Computed values

Sc3Se4 [R-3m] was studied in r2SCAN, where its magnetic moment per atom equals 0.0 Bohr magnetons per atom.

Li2CuSb [F-43m] was studied in PBEsol, where its volume per atom equals 15 Å³ per atom.

Within r2SCAN+rVV10, SrGaGeH(112̄0) [P3m1, #156] is found to have a γ_surf of 1.0 J/m².

zircon-type yttrium vanadate (temperature: 300) was studied in HSE06, where its phonon thermal conductivity in the direction of highest conductivity at room temperature from HSE06 Boltzmann transport calculations equals 11.41 W/mK, its mean phonon thermal conductivity κ_ph at room temperature for isotopically pure material (Boltzmann transport, HSE06) equals 8.95 W/mK, its relative weight of the four-phonon channel in the scattering of phonons that carry heat, from HSE06-based Boltzmann transport at room temperature equals 7.0 %, its mean free path above which phonons carry half of the heat at room temperature (Boltzmann transport, HSE06) equals 22.0 nm, its 300 K lattice thermal conductivity (LTC) along a from the Peierls–Boltzmann equation using HSE06 equals 7.70 W/mK and its lattice thermal conductivity along the b axis at room temperature from the Boltzmann transport equation with HSE06 equals 7.70 W/mK. In experiments on it, the thermal conductivity is 8.9 W/(m K) (in the basal plane, 295 K, quasi-one-dimensional flash method).

Pt7CdSi2 [I4/mmm] was studied in linear response in r2SCAN, where its electron-phonon coupling constant λ (r2SCAN) equals 0.28.

Ruddlesden-Popper dibarium stannate (gap: HSE06, wavelength: 589, thickness: 500) was studied in r2SCAN with independent particles and HSE06's gap, at long wavelengths, where its static refractive index in the independent-particle approximation equals 1.943 and its independent-particle birefringence Δn in the long-wavelength limit equals 0.039.

Zn2SiTe4 [I-4] (temperature: 600, bands: hse06, carriers: electrons, doping: 19) was studied in phonons at Γ and the response to a field (r2SCAN), where its DC dielectric constant specified in the AMSET settings equals 11.2 and its effective polar phonon energy equals 23 meV.

The (112) surface of La2Ni4CuSb3 [P-4m2] (no spin) was studied in r2SCAN, where its γ_surf equals 1.1 J/m².

Within r2SCAN+rVV10, Cu2InGaTe4 [I-4] is found to have a computed VBM–CBM gap of 0.6 eV. Measurements on Cu2InGaTe4 (alloy, I-42d) find a band gap of 1.27 eV (film, optical absorption).

pilsenite (Bi₄Te₃) was studied in HSE06, intrinsic part, bands filled at 300 K, where its spin Hall conductivity (HSE06) equals 579 ħ/e S/cm and its collinear spin Hall conductivity from HSE06 with spins parallel to the spin current equals 220 ħ/e S/cm.

Sc₅Ge₄ (scandium germanide) [Cmce, #64] was studied in r2SCAN, where its intraband plasma energy at the r2SCAN level equals 2.64 eV, its line resistivity at 8 nm linewidth and 300 K (square cross-section, r2SCAN) equals 55.3 μΩ cm, its Ziman resistivity ρ_e-ph at T = 77 K (r²SCAN) equals 6.96 μΩ cm, its electron transport lifetime τ_tr at room temperature (Drude model, r2SCAN) equals 13.8 fs, its r2SCAN relative temperature coefficient of the electron-phonon resistivity, d(ln ρ)/dT, at room temperature equals 0.371 % per K and its ρ_max/ρ_min over crystal directions equals 4.62.

Pt2Sn [I4/mmm] was studied in r2SCAN, where its volume per atom equals 19 Å³ per atom.